Experimentally, ZnGeAs2 (I-42d) has a band gap of 1.15 eV. At the HSE06 level, chalcopyrite zinc germanium arsenide in No. 122 shows a computed least direct gap of 1.04 eV.
According to HSE06, perovskite lanthanum indate has a computed least direct gap of 4.34 eV, a density of 7.16 g/cm³ and an energy above competing phases of -15 meV/atom.
At the HSE06 level, Cs2W6Br3Cl11 in P31c shows a computed least direct gap of 4.31 eV and a computed band gap with spin-orbit coupling of 4.03 eV.
At the r²SCAN level, CaNi2O4 in Pbcm shows a computed least direct gap of 0.51 eV.
When Al2SiO5 (Pnma) is measured, the band gap is 9.1 eV (single crystal, XPS valence edge plus core-level electron energy loss onset). At the HSE06 level, sillimanite (Al<sub>2</sub>SiO<sub>5</sub>) shows a computed least direct gap of 7.24 eV.
According to HSE06, Al2 As4 Hg1 Si1 in No. 121 has a computed least direct gap of 1.91 eV and a computed band gap with spin-orbit coupling of 1.79 eV.
According to SCAN, Ba2LaGaSe5 in Ima2 has a computed least direct gap of 1.83 eV.
At the HSE06 level, NF<sub>3</sub> (nitrogen(III) fluoride) in No. 198 shows a computed least direct gap of 9.15 eV.
At the HSE06 level, Cd1 Hg1 Mg2 S4 in No. 121 shows a computed least direct gap of 2.59 eV, a density of 4.21 g/cm³ and an energy above competing phases of 14 meV/atom.
According to r2SCANh, O12 Ti5 Zn2 in No. 148 has a computed least direct gap of 3.99 eV and a density of 4.83 g/cm³.
According to HSE06, Bi2Sn3Te6 in C2/m has a computed least direct gap of 0.34 eV.
According to HSE06, Ag1 Lu1 S2 in No. 109 has a computed least direct gap of 3.30 eV and a computed band gap with spin-orbit coupling of 1.90 eV.
According to HSE06, titanite-type CaSi2O5 in C2/c has a computed least direct gap of 7.19 eV.
At the HSE06 level, O3 Tl1 Y1 in No. 73 shows a computed least direct gap of 2.05 eV.
At the HSE06 level, Be2 Te3 Zn1 in No. 36 shows a computed least direct gap of 3.01 eV.
When RuS2 (Pa-3) is measured, the smallest direct gap is 1.85 eV and the density is 6.14 g/cm³ (C2 type). According to HSE06, pyrite-type ruthenium disulphide in No. 205 has a computed least direct gap of 2.40 eV, a density of 6.25 g/cm³ and an energy above competing phases of -489 meV/atom.
At the HSE06 level, Cd6 Cu3 In3 S14 Sn2 in No. 1 shows a computed least direct gap of 1.66 eV.
Experimentally, Ga0.25Al0.75As (alloy, F-43m) has a smallest direct gap of 2.42 eV (300 K, Schottky barrier photoresponse) and a band gap of 2.0 eV (300 K, indirect, Schottky barrier photoresponse). At the HSE06 level, Al3 As4 Ga1 in No. 31 shows a computed least direct gap of 2.19 eV and a computed band gap with spin-orbit coupling of 1.92 eV.
At the HSE06 level, La1 Nb3 O6 in No. 182 shows a computed least direct gap of 2.31 eV.
At the HSE06 level, Mg1 Pb4 S4 Se1 in No. 12 shows a computed least direct gap of 1.47 eV and a computed band gap with spin-orbit coupling of 0.61 eV.
At the HSE06 level, Ge5Si7As2 in P3m1 shows a computed least direct gap of 1.15 eV.
According to HSE06, Co2AlRh3Se2S6 in R-3m has a computed least direct gap of 1.41 eV.
At the HSE06 level, O3 Pt1 Zn2 in No. 115 shows a computed least direct gap of 1.76 eV.
At the HSE06 level, Be3As2 in I-42d shows a computed least direct gap of 1.11 eV.
According to HSE06, TaOF<sub>3</sub> (tantalum oxytrifluoride) in No. 87 has a computed least direct gap of 5.84 eV.
At the HSE06 level, ZnGeO<sub>3</sub> (zinc metagermanate) in No. 29 shows a computed least direct gap of 3.77 eV.
At the HSE06 level, O7 Ta2 Zr1 in No. 119 shows a computed least direct gap of 4.56 eV.
According to HSE06, La2 O11 Ti4 in No. 159 has a computed least direct gap of 3.95 eV and a computed band gap with spin-orbit coupling of 3.93 eV.
At the HSE06 level, I2 O1 Sr2 in No. 72 shows a computed least direct gap of 4.44 eV.
According to HSE06, O6 Sn2 Zr1 in No. 162 has a computed least direct gap of 5.02 eV.
Experimentally, Ga2 Ge1 N4 Zn1 (alloy, P63mc) has a band gap of 3.02 eV. According to HSE06, Ga2 Ge1 N4 Zn1 in No. 121 has a computed least direct gap of 3.04 eV.
According to r2SCANh, Be1 P4 Zn1 in No. 20 has a computed least direct gap of 2.20 eV and a density of 3.05 g/cm³.